Computed values

According to LDA, the (010) surface of K2BC3N3 (Fdd2) (6.6 Å film) has a CBM depth below vacuum of 1.5 eV. At the r2SCAN level, a (100)-oriented intermetallic LaAu6 surface (C2/c) (7.7 Å thin film) shows a theoretical electronic band gap of 0.0 eV. According to HISS, Bi2Se2Te (R3m) has a theoretical Eg (direct) of 0.968 eV. Measurements on Bi2Se2Te (alloy, R-3m) find a band gap of 0.25 eV (ARPES at 10-80 K). At the HSE06 level, Sb substituting for Ge in Li2SnGeS4 (Cm) (1 in 4) shows a substitution energy of 1.9 eV. According to HISS, silver tetracyanoborate (P-43m) has a theoretical maximum bandgap in the neighbourhood of the Fermi energy of 6.717 eV and a theoretical electronic gap between occupied and empty levels of 6.717 eV. At the BLYP level, Ca3Al2Si2 (calcium aluminum silicide) (Immm) shows an electronic DOS in a window of about ±0.2 eV centered on the Fermi energy of 0.275 states/eV per atom. At the PBEsol level, a Pb dopant on a Cr site (Pb(Cr)) (site 1 of 2) in MnCr2GeTe6 (R3) (1 in every 6 substituted) shows an electronic DOS in a window of about ±0.4 eV centered on the Fermi energy of 0.464 states/eV per atom, a spin polarization near EF of 25.66 %, a net spin magnetization integrated over the cell of 23.34 μ_B and a maximum atom-resolved spin moment of 3.369 μ_B. At the r2SCAN level, the (010) surface of CdHg4SSe4 (Imm2) (8.6 Å film) shows a theoretical electronic band gap of 0.9 eV. According to PBEsol, a La dopant on a Ba site (La(Ba)) in intermetallic BaPt2Ga2 (I4/mmm) (1 in every 5 substituted) has an electronic DOS in a window of about ±0.4 eV centered on the Fermi energy of 0.575 states/eV per atom. According to rVV10, a Mo dopant on a Bi site (Mo(Bi)) in GeBi2Te4 (R-3m) (1 in every 8 substituted) has a net spin magnetization integrated over the cell of 3 μ_B and a maximum atom-resolved spin moment of 2.297 μ_B. According to PBEsol, a neutral interstitial B atom (B(i)) in intermetallic Mg4Zn3 (R-3) (in the zinc-rich limit, using a cell of 28 atoms) (remark: doubtful) has a formation energy of 1.6 eV. According to PBEsol, the (001) surface of Sc4TiSb5 (scandium titanium antimonide) (I4/mmm) (14.4 Å thin film) has an electron work function of 4.2 eV. According to mBEEF, Pb2Cd2SnSe5 (lead cadmium tin selenide) (R-3m) has a hole eff. mass (directional harmonic avg.) of 0.476 m_0. At the HSE06 level, the (11-20) surface of MgCd2HgTe4 (magnesium cadmium mercury telluride) (R3m) (6.9 Å thin film) shows a CBM depth below vacuum of 3.5 eV. According to r2SCAN+D3(BJ), Zn at the B position in SrBa2B2O6 (R-3m, #166) (1 in 8) has a net spin magnetization integrated over the cell of 1 μ_B and a maximum atom-resolved spin moment of 0.196 μ_B. According to HSE06, a neutral F monovacancy (V(F)) (next to 1 Cu and 1 Ni) in Tl2CuNiF6 (thallium copper nickel fluoride) (P4/mmm) (30-atom simulation cell, with respect to the elemental phases) (remark: not the ground state; doubtful: it includes the strain energy of another functional's geometry) has a formation energy of 3.5 eV.